Calculated properties

We ran r2SCAN on Hf2Sr3O7 (space group Ccce, #68) and found that its formation energy per atom is -3.5 eV atom⁻¹. When B1 yttrium monosulfide is calculated with r2SCAN, the formation energy per atom is -2.3 eV atom⁻¹. We ran HSE06 on Sr3Ta2O8 (space group R-3m) and found that its formation energy per atom is -3.0 eV atom⁻¹. We ran r2SCAN on GaSr2N (space group Cmcm, #63) and found that its formation energy per atom is -0.5 eV atom⁻¹. We ran optB88-vdW on OsNdI (space group P-3m1, #164) and found that its formation energy per atom is -0.8 eV atom⁻¹. When BiMg2FeO6 (space group R3) is calculated with r2SCAN, the formation energy per atom is -1.9 eV atom⁻¹. When HoPt5Si (space group P4/mmm) is calculated with r2SCAN, the formation energy per atom is -1.0 eV atom⁻¹. When Al3Fe5 (space group P4/mbm, #127) is calculated with r2SCAN, the formation energy per atom is -0.1 eV atom⁻¹. We ran HSE06 on roquesite (copper indium sulfide) and found that its formation energy per atom is -0.6 eV atom⁻¹. Experimentally, it has a formation enthalpy of -222 kJ/mol (give or take 0.034, from 902 to 1,110 K, by Knudsen-cell mass spectrometry). When Ga3Co2 (space group P-3m1, #164) is calculated with r2SCAN, the formation energy per atom is -0.2 eV atom⁻¹. We ran r²SCAN+rVV10 on Ag2SrSiS4 (space group I222, #23) and found that its formation energy per atom is -1.0 eV atom⁻¹. We ran r2SCAN on Sc4AsS3 (space group R-3m, #166) and found that its formation energy per atom is -2.0 eV atom⁻¹. When 2H-CuAlO2 (space group P63/mmc) is calculated with r²SCAN+U, the formation energy per atom is -2.4 eV atom⁻¹. When PdSbO4 (space group I41md, #109) is calculated with r²SCAN+rVV10, the formation energy per atom is -1.1 eV atom⁻¹. When Fe4Mn2BaO11 (space group Cc, #9) is calculated with r²SCAN+U, the formation energy per atom is -2.0 eV atom⁻¹. When ZnIr4Sc3 (space group Im-3m, #229) is calculated with r2SCAN, the formation energy per atom is -0.9 eV atom⁻¹. When Ti3Si2 (space group P4/mbm) is calculated with r2SCAN, the formation energy per atom is -0.8 eV atom⁻¹. We ran r2SCAN on FeNiS4 (space group P21/c, #14) and found that its formation energy per atom is -0.5 eV atom⁻¹. When umangite (Cu3Se2) is calculated with r2SCAN, the formation energy per atom is -0.2 eV atom⁻¹. As measured, it has a formation enthalpy of -98.9 kJ/mol (powder, 298.15 K, calorimetry). When Cu4MgSc3 (space group R-3m, #166) is calculated with r2SCAN, the formation energy per atom is -0.2 eV atom⁻¹. When Ca3Bi2O (space group Cmcm) is calculated with r²SCAN+rVV10, the formation energy per atom is -1.7 eV atom⁻¹. We ran r2SCAN on red zinc diphosphide and found that its formation energy per atom is -0.3 eV atom⁻¹. As measured, it has a formation enthalpy of -101.7 kJ/mol (tetragonal, 298 K). When ZnC5PO3NH6Cl2 (space group P21/c, #14) is calculated with r²SCAN+D4, the formation energy per atom is -0.7 eV atom⁻¹. When copper disulfide (space group Pa-3, #205) is calculated with r2SCAN, the formation energy per atom is -0.2 eV atom⁻¹. We ran r2SCAN on VLiRb2S4 (space group Fddd, #70) and found that its formation energy per atom is -1.4 eV atom⁻¹. When PtBaI6 (space group R-3, #148) is calculated with r2SCAN, the formation energy per atom is -0.8 eV atom⁻¹. When GaMn5 (space group Cmmm, #65) is calculated with r2SCAN, the formation energy per atom is -0.1 eV atom⁻¹. We ran r²SCAN+rVV10 on Cd3Te2S (space group Imm2, #44) and found that its formation energy per atom is -0.6 eV atom⁻¹. We ran r2SCAN on Y3CuO (space group Cmcm) and found that its formation energy per atom is -1.3 eV atom⁻¹. When AlBaGe5O2N7 (space group P1, #1) is calculated with r2SCAN, the formation energy per atom is -0.9 eV atom⁻¹. We ran r²SCANh on NaCl-type sodium hydride and found that its formation energy per atom is -0.3 eV atom⁻¹. As measured, it has a formation enthalpy of -56.6 kJ/mol (NaCl type, 298 K). We ran r2SCAN on Pt2BaS3 (space group P41212, #92) and found that its formation energy per atom is -1.2 eV atom⁻¹.